C6H18N2O6P2 (P21/c): calculated and measured properties

Volume
- lab: 8.35 Å³/atom (110 K, diffraction)
- lab: 9.07 Å³/atom (150 K, diffraction)
- calculated, r2SCAN+rVV10: 8.09 Å³/atom